Compound  Space group  Case  Method  Volume per atom [Å³/atom]  experiment
ScKO$_2$  R$\bar{3}$m, No. 166  (0001) plane strained biaxially by -1.6%  MACE-MPA-0 (machine-learned potential)  14  -
Ni$_4$Pd$_4$CoFe$_3$  Pmm2, No. 25  -  EAM (force field)  13  -
SbTe$_4$  P4/mcc, No. 124  -  MACE-MPA-0 (machine-learned potential)  34  -
AlAgOSe  Pmm2, No. 25  at p = 1 GPa  PBE+D3(BJ)  23  -
HfMn6Sn6  P6/mmm  +0.75% uniaxial strain along [0001]  PET-OMat-S (machine-learned potential)  18  -
Ga3Al2Sb2As3  Imm2  -  PET-MAD-S 1.6 (machine-learned potential)  25  -
Cr$_2$Hg$_4$As$_3$I$_3$  Pm, No. 6  (100) plane strained biaxially by +1.5%  PBEsol  30  -
SnSi$_2$Ge$_3$  I$\bar{4}$m2, No. 119  (001) plane strained biaxially by -1.5%  LDA  23  -
Bi$_3$Sb$_2$Te$_5$  R$\bar{3}$m, No. 166  at p = 1.5 GPa  PET-OMat-S (machine-learned potential)  31  -
Mg2TiO4  P4122  -  PET-OMat-S (machine-learned potential)  11  -
ordered ZnS$_{0.5}$Se$_{0.5}$  P3m1, No. 156  -  r²SCAN  21  -
Ba2ZrTiO6  P4mm  -1% biaxial strain in the (001) plane  PBE  14  -
MgZnO2  R-3m  -  LDA  9  -
diopside (calcium magnesium disilicate)  C2/c, No. 15  (001) plane strained biaxially by +1%  rigid-ion Morse (force field)  11  unstrained CaMgSi2O6 (C2/c): volume = 10.98 Å³/atom (diffraction)
MoNb$_2$O$_6$  P4$_2$/mnm, No. 136  under uniaxial strain of -2.25% in the [001] direction  PBEsol  11  -
stannic fluoride  I4/mmm, No. 139  -  PBE+D3(BJ)  14  volume = 13.01 Å³/atom (diffraction)